First-principles data

When unstrained Si3N4 (Fd-3m) is measured, the band gap is 4.85 eV (powder, soft X-ray emission and absorption).
Q: What does DFT-r2SCAN give for beta-Si3N4 [P63/m] (-3% strain along the [1-100] axis, no transverse cell relaxation)?
A: The theoretical lowest direct band-gap energy E_dir is 5.159 eV.

When ZnS (P63mc) is measured, the band gap is 3.84 eV (6H).
Q: What does PBE0@PBE give for 6H-ZnS [P63mc] (initial structure: P63mc, variant 1)?
A: The theoretical lowest direct band-gap energy E_dir is 4.192 eV.

Measurements on TiO2 (anatase, I41/amd) find a smallest direct gap of 3.5 eV.
Task: estimate the GLLB-SC result for TiO2(B) [C2/m].
Answer: theoretical lowest direct band-gap energy E_dir 5.212 eV

Task: estimate the GW (G0W0 from PBE) result for MoAsF [R3m] (+1.5% uniaxial strain along [1-100]).
Answer: theoretical lowest direct band-gap energy E_dir 1.838 eV

In experiments on ScN (rock-salt, Fm-3m), the smallest direct gap is 2.1 eV.
Q: What does DFT-HSE06 give for ScN [P63/mmc]?
A: The theoretical lowest direct band-gap energy E_dir is 2.253 eV.

Task: estimate the DFT-PBEsol result for Mg4ZnS5 [C2/m].
Answer: theoretical lowest direct band-gap energy E_dir 2.142 eV

Task: estimate the DFT-PBEsol result for BaMgTi2O6 [R3m].
Answer: theoretical lowest direct band-gap energy E_dir 2.564 eV

Q: What does PW91 give for a sheet of Sb2S3?
A: The theoretical lowest direct band-gap energy E_dir is 1.440 eV.

Task: estimate the DFT-HSE06 result for LaScAl2O6 [P4/mmm] (lattice parameters set to LaYAl2O6 values).
Answer: theoretical lowest direct band-gap energy E_dir 4.071 eV

Q: What does DFT-HSE06 give for HfSi5C6 [P3m1]?
A: The theoretical lowest direct band-gap energy E_dir is 1.808 eV.

Q: What does DFT-r2SCAN give for ZrWO5 [I4mm] (lattice parameters set to TiWO5 values)?
A: The theoretical lowest direct band-gap energy E_dir is 1.976 eV.

Task: estimate the DFT-PBEsol result for a freestanding sheet of AuHO2 (uniaxially strained by +0.75% along a shortest lattice vector).
Answer: theoretical lowest direct band-gap energy E_dir 1.668 eV

When MgSnN2 (alloy, Fm-3m) at ambient pressure is measured, the band gap is 2.3 eV.
Task: estimate the DFT-PBE result for MgSnN2 [P3m1] (at 20 GPa).
Answer: theoretical lowest direct band-gap energy E_dir 0.205 eV

Task: estimate the DFT-HSE06 result for Pb4Sn2Ta2O13 [Imm2].
Answer: theoretical lowest direct band-gap energy E_dir 3.000 eV

Task: estimate the HSE06@PBE result for K2TeOF4 [Cmcm] (at 20 GPa).
Answer: theoretical lowest direct band-gap energy E_dir 6.013 eV

Q: What does DFT-HSE06 give for SrCaSn2O6 [Fm-3m] (at 2.5 GPa)?
A: The theoretical lowest direct band-gap energy E_dir is 3.610 eV.

Task: estimate the HSEsol result for Hf2SnSiO8 [I-4m2].
Answer: theoretical lowest direct band-gap energy E_dir 5.233 eV

Task: estimate the GFN1-xTB (tight binding) result for SnSi5C6 [C2] (at 15 GPa).
Answer: theoretical lowest direct band-gap energy E_dir 1.925 eV

As measured, CsSnI2Br (alloy, Pm-3m) has a band gap of 1.41 eV (film, 295 K, diffuse reflectance).
Task: estimate the DFT-PBE result for CsSnI2Br perovskite [P4/mmm] (-1.5% [100] uniaxial strain) (remark: doubtful: the gap is so narrow that the bands may be crossed or inverted).
Answer: theoretical lowest direct band-gap energy E_dir 0.050 eV

Task: estimate the PBE0@PBE result for HfGe2SiO8 [Pm] (lattice parameters set to HfSn2SiO8 values).
Answer: theoretical lowest direct band-gap energy E_dir 3.083 eV

Task: estimate the HSE06@PBE result for W2Mo2S7Se [Pm] (-2.4% (001) biaxial strain).
Answer: theoretical lowest direct band-gap energy E_dir 1.766 eV

Q: What does HSE06@PBE give for a sheet of WSeTe (-1.2% biaxial strain in its plane)?
A: The theoretical lowest direct band-gap energy E_dir is 1.852 eV.

Task: estimate the DFT-PBEsol result for Cu2GaAlO4 [P-3m1] (-1% biaxial strain in the (0001) plane).
Answer: theoretical lowest direct band-gap energy E_dir 2.153 eV

Task: estimate the DFT-PBE result for ScAlGa2O6 [R3].
Answer: theoretical lowest direct band-gap energy E_dir 3.848 eV

Task: estimate the DFT-HSE06 result for LaI3 [P63/m].
Answer: theoretical lowest direct band-gap energy E_dir 3.102 eV

Task: estimate the DFT-HSE06 result for MgCdSnO3 [P3m1].
Answer: theoretical lowest direct band-gap energy E_dir 1.092 eV

Task: estimate the HSE06+D3(BJ)-ATM result for Ga5AlN6 [P3m1].
Answer: theoretical lowest direct band-gap energy E_dir 3.447 eV

Q: What does rSCAN give for a sheet of TiSnTeSSe2 (+1% biaxial strain in its plane)?
A: The theoretical lowest direct band-gap energy E_dir is 0.306 eV.

Task: estimate the PBE0 result for Si2SnGe [P31m] (remark: doubtful: the step to a band edge, which was taken from another method's bands, may not hold here).
Answer: theoretical lowest direct band-gap energy E_dir 1.525 eV

As measured, RbCl (Fm-3m) has a band gap of 8.2 eV (NaCl type).
Task: estimate the GW (G0W0 from LDA) result for NaCl-type RbCl.
Answer: theoretical lowest direct band-gap energy E_dir 7.671 eV

Task: estimate the DFT-PBE result for Al2PAs [P-4m2].
Answer: theoretical lowest direct band-gap energy E_dir 1.564 eV

Measurements on YNbO4 (C2/c) find a band gap of 4.1 eV (powder, absorption edge and luminescence excitation).
Q: What does DFT-HSE06 give for YNbO4 [P-4m2]?
A: The theoretical lowest direct band-gap energy E_dir is 3.505 eV.